Computed values

With HSE06, we obtain for Ni5Ru (Amm2) ((010) in-plane biaxial strain of +3.6%, no out-of-plane cell relaxation) (remark: doubtful: the cells may be in different spin or electronic states, so their differences needn't come from the stated change) a net magnetization of 1.02 Bohr magnetons per atom.
With BEEF-vdW, we obtain for HgSrBaSi (F-43m) a Voigt–Reuss–Hill shear modulus of 20.26 GPa, a Young's modulus (Voigt–Reuss–Hill average) of 49.76 GPa, an elastic stiffness constant C11 of 60.18 GPa, an elastic stiffness constant C12 of 15.67 GPa, an elastic stiffness constant C44 of 19.03 GPa and a Poisson's ratio (Voigt–Reuss–Hill average) of 0.228.
With rev-vdW-DF2, we obtain for Se (C222_1) (-2% axial strain in the [010] direction) a volume per atom of 28.3 Å³ per atom. Experiment gives unstrained Se (P21/c) a volume of 30.13 Å³/atom (diffraction).
With PBEsol+SOC, we obtain for Mn2BaGe2 (I4/mmm) (alternating spin-up and spin-down (100) planes) a calculated electronic band gap of 0.00 eV.